1. FeMnS3 [No. 11]: DFT-PBEsol a 5.684 Å, unit-cell edge length b 3.233 Å, length of lattice vector c 7.859 Å, crystallographic density Dx 4.859 g cm⁻³, average nearest-neighbour interatomic distance 2.230 Å, β angle of the conventional unit cell 101.7 degrees
2. Bi2InFeO6 [R3], neutral O vacancy (4-fold site), 30-atom cell: DFT-r2SCAN total spin moment ms of the cell 15 μB, maximum local spin moment 4.083 μB
3. V2Ru, (0001) film, about 13 Å thick ({111} on the underlying cubic axes): DFT-PBEsol calculated electronic band gap 0.0 eV
4. NbSe2 [P-6m2], Sr substituting for Nb (site 1 of 3), 1 in 12: OFR2 D(E) averaged from about 0.4 eV below to about 0.4 eV above EF 0.659 states/eV per atom
5. monoclinic Ga2S3 [No. 9], tellurium substituting for sulfur (site 2 of 3), 1 in 18: DFT-r2SCAN substitutional energy 1.1 eV
6. Rh2ScSi2 [No. 139]: DFT-PBEsol ΔHf -1.1 eV per atom
7. LaPtIn3 [I4mm], Hg substituting for In (9-fold site), 1 in 15: DFT-PBEsol D(E) averaged from about 0.4 eV below to about 0.4 eV above EF 0.475 states/eV per atom
8. CuBS2 [No. 122]: DFT (LDA) calculated width of the largest electronic gap close to EF 1.656 eV, calculated energy gap between occupied and unoccupied states 1.656 eV [experiment: optical gap 3.61 eV (at an unstated temperature, by diffuse reflectance, on a powder)]